Computed values

Task: estimate the PBEsol result for layered LiMoO2 (R-3m).
Answer: DOS at the Fermi level 0.235 states/eV per atom and ⟨vF⟩ 7.459 10⁵ m/s

Task: estimate the PBE result for Cu3Au-type MnNi3 (+0.5% biaxial strain parallel to (111)).
Answer: DOS at the Fermi level 0.920 states/eV per atom, ⟨vF⟩ 2.600 10⁵ m/s, spin polarisation near the Fermi level 3.43 % and largest on-site spin moment 3.036 μB
In experiments on unstrained MnNi3 (Pm-3m), the ordered moment is 3.2 μB (for Mn, ordered alloy).

Task: estimate the PBE result for CrReO6 (P4/mmm) (at 10 gigapascals).
Answer: DOS at the Fermi level 0.294 states/eV per atom

Task: estimate the MS2 result for Si4Ge3C (P-43m) (uniaxial strain ∥ [111]: -0.5%).
Answer: DOS at the Fermi level 0.029 states/eV per atom

Q: What does LDA (VWN)+SOC give for C11b molybdenum disilicide?
A: The DOS at the Fermi level is 0.084 states/eV per atom.

Q: What does r²SCAN give for PtCu5 (C2/m)?
A: The DOS at the Fermi level is 0.338 states/eV per atom.

Q: What does PBEsol give for Cd4SeSTe2 (P2/m)?
A: The DOS at the Fermi level is 0.266 states/eV per atom, the modulus of rigidity (Hill average) is 26.37 GPa, the VRH Young's modulus is 69.67 GPa, the Poisson's ratio (Hill) is 0.321, the aggregate compressional wave velocity VP is 3.759 km/s and the polycrystalline shear wave velocity is 1.931 km/s.

Q: What does PBE give for SnPbGe2 (P-4m2) (uniaxial strain ∥ [001]: -3%) (remark: doubtful: the k-mesh, or the interpolation on it, may be too coarse)?
A: The DOS at the Fermi level is 0.111 states/eV per atom.

Task: estimate the PBEsol result for In5Ga3 (C2/m).
Answer: DOS at the Fermi level 0.417 states/eV per atom

Task: estimate the PBE+SOC result for PbCdO2 (P4/mmm).
Answer: DOS at the Fermi level 0.100 states/eV per atom

Q: What does optB88-vdW give for PtPdCo2Si4 (Pm)?
A: The DOS at the Fermi level is 0.218 states/eV per atom.

Task: estimate the RPBE result for Bi2O2Te (I4/mmm).
Answer: DOS at the Fermi level 0.023 states/eV per atom

Q: What does r²SCAN give for TiInN2 (P4/mmm) (in the unit cell of HfTiN2)?
A: The DOS at the Fermi level is 0.383 states/eV per atom, the ⟨vF⟩ is 4.623 10⁵ m/s, the modulus of rigidity (Hill average) is 137.4 GPa, the VRH Young's modulus is 354.4 GPa, the elastic stiffness constant C11 is 461.7 GPa and the elastic stiffness constant C12 is 165.3 GPa.

Q: What does vdW-DF-cx give for VNiCu (Imm2) (uniaxial strain ∥ [001]: +3%)?
A: The DOS at the Fermi level is 0.677 states/eV per atom and the ⟨vF⟩ is 3.403 10⁵ m/s.

Q: What does r²SCAN give for rock-salt tungsten carbide?
A: The DOS at the Fermi level is 0.571 states/eV per atom.

Task: estimate the PBE result for As (Pm-3m).
Answer: DOS at the Fermi level 0.428 states/eV per atom and elastic stiffness constant C44 27.00 GPa

Q: What does optB88-vdW give for Cs2HgBiF6 (Fm-3m)?
A: The DOS at the Fermi level is 0.357 states/eV per atom.

Q: What does PBEsol give for copper (Fm-3m)?
A: The DOS at the Fermi level is 0.300 states/eV per atom, the ⟨vF⟩ is 10.96 10⁵ m/s, the modulus of rigidity (Hill average) is 58.23 GPa, the VRH Young's modulus is 156.2 GPa, the elastic stiffness constant C11 is 204.0 GPa and the elastic stiffness constant C12 is 144.5 GPa.
Experimentally, Cu (Fm-3m) has a shear modulus of 47 GPa (298 K), a Young's modulus of 124 GPa (wire), a C11 of 170 GPa (single crystal, 300 K, ultrasonic pulse-echo) and a C12 of 123 GPa (fcc, single crystal, 298 K).

Task: estimate the LAK result for HgSnN2 (P-6m2) (remark: doubtful).
Answer: DOS at the Fermi level 0.297 states/eV per atom

Task: estimate the r²SCAN+SOC result for AuSi4 (Ccce) (at 10 gigapascals).
Answer: DOS at the Fermi level 0.364 states/eV per atom

Q: What does PBE give for WMoN2 (Pmm2) (+1.5% biaxial strain parallel to (010))?
A: The DOS at the Fermi level is 0.558 states/eV per atom, the ⟨vF⟩ is 5.049 10⁵ m/s, the energy difference ΔE with respect to the unstrained lattice is 8.646 meV per atom and the mean biaxial stress (tension positive) is 8.997 GPa.

Task: estimate the PBE result for Li2In3Sn2Pb (Pmmm) (+1.5% biaxial strain parallel to (001)).
Answer: DOS at the Fermi level 0.443 states/eV per atom and mean biaxial stress (tension positive) 0.140 GPa

Q: What does WC give for ZrNbN2 (P4/mmm)?
A: The DOS at the Fermi level is 0.425 states/eV per atom, the ⟨vF⟩ is 8.843 10⁵ m/s and the energy difference ΔE with respect to the P3m1 phase is -447.7 meV per atom.

Q: What does rSCAN give for BaSrMn2O6 (P4/mmm) (remark: not the ground state)?
A: The DOS at the Fermi level is 0.170 states/eV per atom, the spin polarisation near the Fermi level is -52.18 % and the largest on-site spin moment is 2.771 μB.